First-principles data

[HISS] TaVSn2 (space group I4mm), at 2 GPa: mean density of states in a window of roughly ±0.2 eV centred on E_F = 0.404 states/eV per atom, mean carrier speed at the Fermi energy = 3.152 10⁵ m/s
[PET-OMat-S (machine-learned potential)] AlB2-type scandium diboride, under biaxial strain of -1.6% in the (0001) plane: frequency of the lowest Γ-point optical mode (negative values denote imaginary frequencies) = 412.8 cm^-1
[CHGNet 0.3.0+D3(BJ) (machine-learned potential)] beta-arsenic tritelluride, -1.5% axial strain in the [0001] direction: mean atomic volume = 26.9 Å³/atom [expt.: unstrained As2Te3 (C2/m): volume = 28.35 Å³/atom (300 K, diffraction)]
[PBEsol] barium tellurite (BaTeO3) (space group P21/m): calculated direct band gap = 2.519 eV [expt.: smallest direct gap = 3.8 eV (powder, diffuse reflectance)]
[r2SCAN] Al2SSe2 (space group Imm2): mass density = 3.324 g/cc, mean NN distance = 2.282 angstrom, a = 3.831 angstrom, b-axis length = 11.41 angstrom, length of lattice vector c = 5.576 angstrom, mean bond length between the Al site and its 4 nearest neighbours = 2.369 angstrom
[HSE06] Ba2SrAl2As4 (space group C2/m): calculated direct band gap = 0.893 eV
[PBEsol+D3] Mg3SSe2 (space group Immm): calculated direct band gap = 2.002 eV
[r2SCAN] TiCoGe (space group P-62m): magnetization M = 0.18 Bohr magnetons per atom